First-principles data

At the WC level, a two-dimensional (2D) nanosheet of CdCl2-type CoCl2 (3-layer) shows a maximum site-projected spin moment of 2.445 μ_B.

According to PBE, the B27 TiSi(001) surface (thickness t = 5.0 Å) has a density of states N(E) averaged over approximately EF ± 0.2 eV of 1.212 states/eV per atom.

According to LDA, GeSb2Se4 (space group R3m) has a C33 of 61.72 GPa, a C44 of 40.76 GPa and a Poisson's ratio (Hill) of 0.232.

At the PBE+D3(BJ) level, a two-dimensional (2D) nanosheet of ZnSiCS (space group R3m) (3-layer) shows a mean nearest-neighbour distance of 1.954 Å, a thickness between the outermost atoms of 14.99 Å and an average layer-to-layer distance of 5.910 Å.

According to LDA, the Al5GaN6(10-10) surface (space group P31m) (thickness t = 9.4 Å) has an EA of 3.12 eV.

According to PET-MAD-S 1.6+D3(BJ) (machine-learned potential), rhombohedral WS2 has an enthalpy of formation of -1.01 eV/atom. Experiment gives WS2 (hexagonal, P63/mmc) a formation enthalpy of -259.4 kJ/mol (298 K).

According to LDA, a two-dimensional (2D) nanosheet of 1T-HfSe2 (space group P-3m1) (3-layer) has an EA of 5.39 eV.

At the PBE level, Ba2TiSnO6 (space group Pmm2) shows a calculated widest band gap in the vicinity of the Fermi level of 1.810 eV and a calculated highest occupied to lowest unoccupied eigenvalue gap of 1.810 eV.

According to PBE, the 1T-PtTe2(10-10) surface (thickness t = 7.0 Å) has a density of states N(E) averaged over approximately EF ± 0.2 eV of 0.222 states/eV per atom.

At the LDA level, C incorporated on the N sublattice (site 3 of 8) in Ge2Sn3SiN8 (space group Pm) (x_C = 6.25%) shows a total magnetization of the cell of 1 μ_B and a maximum site-projected spin moment of 0.721 μ_B.

At the PBEsol level, Pt incorporated on the Fe sublattice (12-fold site) in Fe2As (space group P4/nmm) (1 in every 16 substituted) shows a ΔE_sub of 0.56 eV.

According to HSE06, GeSb2Se2Te2 (space group R3m) has a calculated bandgap of 0.49 eV.

According to PBEsol, Sr2ScTaO6 (space group Fm-3m) (remark: doubtful) has a hole effective mass (harmonic mean over directions) of 1.252 m_e.

At the RPBE level, rhombohedral BiFeO3 shows a maximum site-projected spin moment of 3.799 μ_B. Experimentally, it has an ordered moment of 4.11 μB (rhombohedrally distorted perovskite, single crystal, for Fe).

According to r2SCAN, Ru2P (space group Fm-3m) has a density of states N(E) averaged over approximately EF ± 0.2 eV of 1.233 states/eV per atom and a Fermi-surface average of vF of 4.932 10⁵ m/s.

At the PBE level, the Rb2LiFeF6(11-20) surface (space group P-3m1) (thickness t = 12.1 Å) shows an E_vac − E_VBM of 5.79 eV.